Calculated properties

compound; symmetry; experiment; theory; remark; result
monoclinic In₄Al₂NAs₅; Pm, no. 6; -; rev-vdW-DF2; -; atomic volume 24.9 Å³/atom
orthorhombic Lu₂CuO₄; Cmce, no. 64; -; MACE-MPA-0 (machine-learned potential); -; lowest zone-centre optic mode frequency (negative when imaginary) -179.3 cm⁻¹
triclinic Na₂YCuI₅Br; P1, no. 1; -; HSE06; without LO-TO splitting; highest phonon wavenumber at q = 0 (without LO–TO splitting) 192 cm⁻¹
hexagonal Zr₃In; P6₃/mmc, no. 194; -; PET-OMAD-S (machine-learned potential); without LO-TO splitting; highest phonon wavenumber at q = 0 (without LO–TO splitting) 192 cm⁻¹
orthorhombic Ti₂Ir₂Rh₃Pt; Fmmm, no. 69; -; r2SCAN; -; average bond length from Rh to its 12 closest atoms 2.718 angstrom
monoclinic zirconia; C2/m, no. 12; ZrO2 (P21/c): volume = 11.74 Å³/atom (diffraction); PBEsol; -; atomic volume 14.7 Å³/atom
monoclinic Nb₅Sn; P2/m, no. 10; -; r2SCAN; -; DOS within ~0.4 eV of EF 0.798 states/eV per atom
trigonal lithium thioindate; P3̄m1, no. 164; -; PBEsol; -; static k value 18.8